DFT-PBEsol gives Ga2AgLa2 in C2/m a unit-cell edge length a of 10.77 Å, a unit-cell parameter b of 4.650 Å and a c lattice constant of 10.98 Å. DFT-r2SCAN gives Ag2Mg5Ca in Immm a unit-cell edge length a of 3.828 Å, a unit-cell parameter b of 8.726 Å, a c lattice constant of 11.00 Å, a ρ_calc of 3.411 g/cm^3, a mean nearest-neighbour (NN) spacing of 2.878 Å and a minimum interatomic distance of 2.816 Å. DFT-HSE06 gives TiHfPb2O6 in P-1 a unit-cell edge length a of 3.879 Å, a unit-cell parameter b of 9.224 Å and a c lattice constant of 9.381 Å. DFT-HSE06 predicts that Mo2Zn3O9 in P2_1/m has a unit-cell edge length a of 7.837 Å, a unit-cell parameter b of 7.132 Å, a c lattice constant of 8.466 Å and a β angle of the conventional unit cell of 117.4 deg. Measurements on it find a = 7.757, b = 7.132, c = 8.37 Å (diffraction, on the paper's own axes). DFT-PBEsol gives the point defect Os_Fe in CuAl2-type iron digermanide (on 1 of 8 sublattice sites) a unit-cell edge length a of 5.834 Å, a c lattice constant of 4.940 Å, a ⟨d⟩ from the doped site to its 10 NNs of 2.565 Å and a change in average atomic volume of 2.207 %. DFT-PBEsol predicts that Gd substituting for Nb in Mg3Nb6O11 in P-3m1 (1 in 12) has a unit-cell edge length a of 6.068 Å, a c lattice constant of 7.502 Å, a ⟨d⟩ from the doped site to its 5 NNs of 2.239 Å and a change in average atomic volume of 1.752 %. DFT-HSE06 gives Ga2TiF8 in C2/m a unit-cell edge length a of 8.425 Å, a unit-cell parameter b of 6.879 Å, a c lattice constant of 5.185 Å, a ρ_calc of 3.751 g/cm^3, a mean nearest-neighbour (NN) spacing of 1.868 Å and a β angle of the conventional unit cell of 91.07 deg. DFT-r2SCAN gives the point defect Mn_Fe in Zn2NiFe in P4mm (on 1 of 8 sublattice sites) a unit-cell edge length a of 2.646 Å, a c lattice constant of 7.121 Å, a ⟨d⟩ from the doped site to its 12 NNs of 2.613 Å and a change in average atomic volume of 0.757 %.